Computed values

PBEsol predicts that rubidium-site potassium in alpha-RbN3 in I4/mcm (1/8 substitution) has a theoretical maximum gap around the Fermi energy of 4.202 eV and a theoretical HOMO-LUMO gap of 4.202 eV.
HSE06 predicts that the neutral V_P defect (site 2 of 2) in Al5P3As2 in C2 (30 atoms/cell) has a theoretical maximum gap around the Fermi energy of 0.932 eV, a theoretical HOMO-LUMO gap of 0.632 eV, a total spin moment per cell of 1 μB and a maximum local spin moment of 0.066 μB.
HSE06 gives the Se_Bi defect in rhombohedral Ba2BiTaO6 (site fraction 1/4) a theoretical maximum gap around the Fermi energy of 3.052 eV and a theoretical HOMO-LUMO gap of 0.000 eV. Measurements on Ba2BiTaO6 (R-3) find a band gap of 3.2 eV (film, 40 nm, optical absorption).
mBEEF gives Ba2PdSe in R-3m a theoretical maximum gap around the Fermi energy of 1.226 eV and a theoretical HOMO-LUMO gap of 1.226 eV.
DD-RSH-CAM gives MgY2HfO6 in R3 a theoretical maximum gap around the Fermi energy of 7.911 eV and a theoretical HOMO-LUMO gap of 7.911 eV.
PBEsol predicts that the B_C defect in magnesium cyanamide in P63/mmc (5.56% B doping) has a theoretical maximum gap around the Fermi energy of 3.452 eV and a theoretical HOMO-LUMO gap of 0.000 eV.
evGW0@r2SCAN gives gold(I) chloride in I41/amd a theoretical maximum gap around the Fermi energy of 3.659 eV and a theoretical HOMO-LUMO gap of 3.659 eV.
HSEsol gives Hg3Zn2Te5 in F222 a theoretical maximum gap around the Fermi energy of 0.689 eV and a theoretical HOMO-LUMO gap of 0.689 eV.
DD-RSH-CAM gives the Cl_F defect in K5H4F in Immm (site fraction 1/5) a theoretical maximum gap around the Fermi energy of 6.809 eV and a theoretical HOMO-LUMO gap of 6.809 eV.
HSE06 predicts that the Mo_S defect (site 8 of 8) in AsS2 in P21 (site fraction 1/16) has a theoretical maximum gap around the Fermi energy of 1.240 eV and a theoretical HOMO-LUMO gap of 1.240 eV.
PBEsol gives the Mn_Pb defect in altaite (lead telluride) (site fraction 1/16) a theoretical maximum gap around the Fermi energy of 0.575 eV and a theoretical HOMO-LUMO gap of 0.575 eV. Experiment gives undoped PbTe (cubic, Fm-3m) a band gap of 0.29 eV (300 K).
SOGGA11-X predicts that the Si_Pb defect in rock-salt lead selenide (site fraction 1/16) has a theoretical maximum gap around the Fermi energy of 1.931 eV and a theoretical HOMO-LUMO gap of 1.931 eV. As measured, undoped PbSe (halite, Fm-3m) has a band gap of 0.26 eV (298 K).
HSE06 predicts that the neutral F_i defect in Cd6STe5 in P3m1 (36 atoms/cell) has a theoretical maximum gap around the Fermi energy of 1.549 eV and a theoretical HOMO-LUMO gap of 0.000 eV.
DD-r2SCANH predicts that the neutral V_Bi defect in NiBiAsO5 in P-1 (32 atoms/cell) (remark: doubtful) has a theoretical maximum gap around the Fermi energy of 1.637 eV.
TASK predicts that the Bi_P defect in Ag3PSe4 in Pmn21 (site fraction 1/4) has a theoretical maximum gap around the Fermi energy of 1.168 eV and a theoretical HOMO-LUMO gap of 0.283 eV.
HSE06 predicts that CsMg2Cd2As3 in P4mm has a theoretical maximum gap around the Fermi energy of 1.645 eV and a theoretical HOMO-LUMO gap of 1.645 eV.
SOGGA11-X predicts that the neutral V_Se defect (5-fold site) in CaY2Se4 in P2/m (28 atoms/cell) (remark: doubtful: the result may have an error that comes from the set-up or the analysis) has a theoretical maximum gap around the Fermi energy of 2.129 eV.
HISS predicts that a neutral P vacancy (site 1 of 2) in Na2CaP2O7 in P-1 (48-atom cell) (remark: doubtful) has a theoretical maximum gap around the Fermi energy of 3.425 eV.
LDA+U gives Mg2Ge3O8 in P63mc a theoretical maximum gap around the Fermi energy of 2.638 eV and a theoretical HOMO-LUMO gap of 2.638 eV.
HSE06 gives As substituting for Ti in TiO2-II in Pbcn (1 in 8) a theoretical maximum gap around the Fermi energy of 3.344 eV and a theoretical HOMO-LUMO gap of 0.000 eV. In the lab, TiO2 (Pbcn) shows an optical gap of 3.18 eV (nanostructure, roughly, taken as an indirect gap, at an unstated temperature, by EELS and diffuse reflectance, on a nanocrystalline powder).
RS-DDH gives the O_Cl defect (site 1 of 2) in KNa2YCl6 in R3 (site fraction 1/18) a theoretical maximum gap around the Fermi energy of 5.703 eV, a theoretical HOMO-LUMO gap of 5.703 eV, a total spin moment per cell of 1 μB and a maximum local spin moment of 0.892 μB.
r²SCAN gives the S_O defect (site 2 of 3) in CsLi2H3O3 in P21/m (site fraction 1/12) a theoretical maximum gap around the Fermi energy of 3.767 eV and a theoretical HOMO-LUMO gap of 3.767 eV.
HSE06 gives Y2ScInN4 in Cmmm a theoretical maximum gap around the Fermi energy of 1.932 eV and a theoretical HOMO-LUMO gap of 1.932 eV.
HSE06 gives Cd2GeSe4 in I-4 a theoretical maximum gap around the Fermi energy of 1.925 eV and a theoretical HOMO-LUMO gap of 1.925 eV.